Calculated properties

- Hf3Zr3CoSb2 (P-62m): PET-OMat-S (machine-learned potential) volume 21 Å³ per atom
- Cr4Sn (I4/m): HSE volume 13 Å³ per atom
- HfTaGe (P4/nmm), pressurized to 7.5 GPa: GGA-PBEsol volume 17 Å³ per atom
- Pb3O4 (Pbam), pressurized to 9 GPa: DFT-LDA theoretical smallest direct gap 1.022 eV
- CsKZn2Sb2 (P-3m1): GGA-PBEsol elastic Debye temperature 207.6 K
- YTiCl6 (Fm-3m): SevenNet-l3i5 (machine-learned potential) shear modulus (Hill average) 17.58 GPa, Young's modulus (Hill average) 45.81 GPa, elastic constant C11 94.45 GPa, elastic constant C12 10.79 GPa, elastic constant C44 8.96 GPa, Poisson's ratio (Hill average) 0.303
- In2S3 (P21/m): SOGGA bulk modulus 39 GPa [experiment: In2S3 (I41/amd): bulk modulus 57 GPa (powder, 300 K, synchrotron X-ray diffraction in a diamond anvil cell)]
- Mo4Ru5Al (P4/mmm): r²SCAN volume 14 Å³ per atom